DFT results

| Formula | Space group | Case | Method | Result | measured |
|---|---|---|---|---|---|
| Cd₂SnSiAs₄ | I4̄, tetragonal | - | HSE06 hybrid DFT | computed band gap E_g 0.84 eV | - |
| Sc₂CSb | P6₃/mmc, hexagonal | - | r2SCAN meta-GGA | mass density 5.16 g/cm3; energy relative to the most stable decomposition products 5 meV per atom; E_coh 5.43 eV/atom; N(E_F) 0.27 per eV per atom | - |
| zircon-type HfSiO₄ | - | - | the Bethe-Salpeter equation for an X-ray absorption spectrum (on r²SCAN's bands) | BSE absorption cross-section at the first O K-edge peak 1.62 Mb | - |
| InBi₂Te | P4/mmm, tetragonal | - | r²SCAN+rVV10 | rigidity modulus 18 GPa; Young's modulus (Y) 49 GPa | - |
| Ca₄Se₃ | R3̄m, rhombohedral | - | r²SCAN+rVV10 | cell volume per atom 28.6 Å³ per atom | - |
| Pb4Hf3TiO12 | Pm | - | r²SCANh | computed band gap E_g 3.97 eV | - |
| AlGeO3 | P-31m | - | r2SCAN meta-GGA | bulk elastic modulus 137 GPa | - |
| Y₃Mg₂Os | Cmmm, orthorhombic | (110) surface | r2SCAN meta-GGA | surface energy σ 1.09 J m⁻² | - |
| ZnWO4 | P2/c | - | Boltzmann equation in the hybrid HSE06 | relative coherence contribution to the lattice thermal conductivity at 300 K (BTE, HSE06) 9.97 %; max/min LTC anisotropy at 300 K (DFT-HSE06 + BTE) 2.85; min. principal κ_L (300 K, BTE, HSE06) 1.94 W/m·K; HSE06-BTE average phonon linewidth normalized by frequency at 300 K 2.89 %; average κ_L at 300 K (HSE06, BTE) 3.66 W/m·K; average lattice thermal conductivity at 300 K for a grain size of 20 nm (HSE06) 2.37 W/m·K | thermal conductivity = 4.54 W/(m K) (along c, 300 K, steady-state longitudinal heat flow) |
| RhSbTe | P2₁3, cubic | - | derived from AMSET without the carriers' screening of phonons (r²SCAN's bands fitted to HSE06's, with spin-orbit coupling), and from the phonons' Boltzmann equation (r²SCAN) | peak p-type ZT at 600 K with the lattice thermal conductivity scaled from 300 K 0.71 | - |
| Sr₄Ta₂₅O₄₀ | P2/m, monoclinic | - | r2SCAN meta-GGA | hyperbolic bandwidth 0.00 eV; CIELAB chroma C*_ab 3; color coordinate L* 64; color coordinate a* -3; yellowness (b*) -2; smallest principal plasma frequency ħω_p 1.52 eV | - |
| Hf3SnO8 | P2 | - | HSE06 hybrid DFT | computed band gap E_g 5.52 eV | - |